When Cl4 I2 Rb2 Te1 (I4/m) is calculated with r2SCAN (remark: without LO-TO splitting), the top zone-centre optical mode is 260 cm^-1.
We ran HSE06 on MoRuIrO6 (molybdenum ruthenium iridium oxide) (P3m1) and found that its calculated band-gap energy is 0.00 eV.
We ran HSE06 on Hf2Ti3Ir (R-3m) and found that its V/N is 18.0 Å^3/atom.
We ran r2SCAN on O8 Se3 Te1 (C2) and found that its V/N is 14.5 Å^3/atom.
We ran HSEsol+SOC on ZrHf2CuN (P4/mmm) and found that its density of electronic states g(E) within roughly 0.2 eV on either side of the Fermi level is 0.315 states/eV per atom.
When HfSn2C3 (hafnium tin carbide) (P3m1) is calculated with PBEsol (remark: without LO-TO splitting), the top zone-centre optical mode is 663 cm^-1.
We ran DD-r2SCANH on FrInO2 (francium indium oxide) (I-42d) (+1% [100] uniaxial strain) and found that its calculated direct gap E_g,dir is 4.245 eV.
When Pd5Co intermetallic (P4/mmm) is calculated with PBEsol (remark: not the ground state), the crystal density is 11.72 g/cm^3, the mean nearest-neighbour distance is 2.639 angstrom, the lattice constant a is 2.700 angstrom, the lattice parameter c is 11.48 angstrom and the average nearest-neighbor distance at the 12-coordinate Pd site is 2.720 angstrom.
When LuScAl2O6 (lutetium scandium aluminum oxide) (R3) is calculated with mBEEF (remark: doubtful: the cell isn't fully relaxed), the ΔE_f is -3.52 eV per atom.
When NbC (P-6m2) is calculated with PBEsol, the ΔE_f is -0.21 eV per atom. Experimentally, NbC (Fm-3m) has a formation enthalpy of -33.2 kcal/mol (298 K).
We ran r2SCAN on ordered Nb3Mo0.5W1.5 (Amm2) and found that its V/N is 17.0 Å^3/atom.
When Cd5HgTe6 (P31m) is calculated with Stillinger-Weber (force field), the arithmetic mean of the Voigt and Reuss shear moduli is 18.95 GPa, the polycrystalline Young's modulus (Hill) is 49.50 GPa, the elastic tensor component C11 is 69.16 GPa, the elastic tensor component C12 is 30.95 GPa, the elastic tensor component C13 is 27.60 GPa and the elastic tensor component C33 is 72.53 GPa.
We ran vdW-DF-cx on Mg4ZnSe5 (R3m) and found that its calculated direct gap E_g,dir is 1.888 eV.
We ran HSE06 on NbMoCr2C2 (niobium molybdenum chromium carbide) (P4mm) and found that its V/N is 11.0 Å^3/atom.
When Zr4PdAg3 intermetallic (P4/mmm) is calculated with PBEsol, the density of electronic states g(E) within roughly 0.2 eV on either side of the Fermi level is 0.964 states/eV per atom.
When Cs2ZrCl6 (cesium zirconium chloride) (P-3m1) is calculated with HSE06, the lowest zone-center optical phonon frequency (negative if imaginary) is 35.00 cm^-1.
When Cs1 O2 Sb1 (C2/c) is calculated with PBEsol (remark: without LO-TO splitting), the top zone-centre optical mode is 610 cm^-1.
We ran PBEsol on Cs2SrSe2O8 (R-3m) and found that its calculated band-gap energy is 3.97 eV.
When ScNaS2 (R-3m) is calculated with HSE06, the calculated direct gap E_g,dir is 2.294 eV.
We ran PBEsol on Ni2Ga2Ge (nickel gallium germanide) (P-3m1) and found that its density of electronic states g(E) within roughly 0.2 eV on either side of the Fermi level is 0.262 states/eV per atom, its arithmetic mean of the Voigt and Reuss shear moduli is 63.13 GPa, its polycrystalline Young's modulus (Hill) is 164.2 GPa, its elastic tensor component C11 is 208.5 GPa, its elastic tensor component C12 is 105.2 GPa and its elastic tensor component C13 is 85.81 GPa.
We ran PBEsol on Sr2PbGe3Sb3As (Cm) and found that its arithmetic mean of the Voigt and Reuss shear moduli is 25.25 GPa, its polycrystalline Young's modulus (Hill) is 62.96 GPa, its Γ-point frequency of the computational cell's topmost phonon branch is 181.4 cm^-1, its ΔH_mix relative to Sr2Ge4Sb3As (Cm) and Sr2Pb4Sb3As (Cm) is 28.35 meV/atom, its Poisson's ratio ν_H in the Hill approximation is 0.247 and its polycrystalline longitudinal sound velocity is 3.496 km s⁻¹.
We ran PET-OMAD-S (machine-learned potential) on Na2InGaS4 (sodium indium gallium sulfide) (I-4) and found that its lowest zone-center optical phonon frequency (negative if imaginary) is 78.47 cm^-1.
We ran PBEsol on Mg2HgZnSe4 (magnesium mercury zinc selenide) (R3m) and found that its Debye temperature Θ_D from the average sound velocity is 202.6 K.
When γ′-TaCo3 is calculated with HISS+SOC, the density of electronic states g(E) within roughly 0.2 eV on either side of the Fermi level is 0.308 states/eV per atom and the average electron speed at the Fermi level is 4.602 10⁵ m/s.
When BaMg7O8 (barium magnesium oxide) (P-6m2) is calculated with B1WC (remark: doubtful: it includes the strain energy of another functional's geometry), the ΔH_mix relative to BaO (P63/mmc) and MgO (P63/mmc) is 240.6 meV/atom.
We ran PBEsol on PdNiGe (palladium nickel germanide) (P4/nmm) (-0.75% (110) biaxial strain) and found that its lowest zone-center optical phonon frequency (negative if imaginary) is 99.08 cm^-1.
When LaCoNiP2 (I-4m2) is calculated with HSE06, the bulk modulus is 106 GPa.
We ran MS2 on Si3GeSn2 (P3m1) and found that its calculated band-gap energy is 0.42 eV.
We ran r2SCAN on Mg2 O4 Si1 (P-3m1) (+1% (0001) biaxial strain) and found that its V/N is 10.6 Å^3/atom. In the lab, unstrained Mg2 O4 Si1 (Pnma) shows a volume of 10.37 Å³/atom (298 K, diffraction).
We ran PET-OMat-S+D3(BJ) (machine-learned potential) on CdGa4Bi4Se (cadmium gallium bismuth selenide) (R3m) and found that its elastic tensor component C44 is 15.78 GPa, its Poisson's ratio ν_H in the Hill approximation is 0.303, its polycrystalline longitudinal sound velocity is 3.089 km s⁻¹, its transverse wave speed c_T in a polycrystalline solid is 1.641 km s⁻¹ and its Debye temperature Θ_D from the average sound velocity is 172.5 K.
When C2 S1 Zr3 (P63/mmc) is calculated with MACE-MPA-0 (machine-learned potential), the bulk modulus is 198 GPa.
When La2CuPS5 (Ima2) is calculated with PET-OMat-S (machine-learned potential), the V/N is 21.1 Å^3/atom.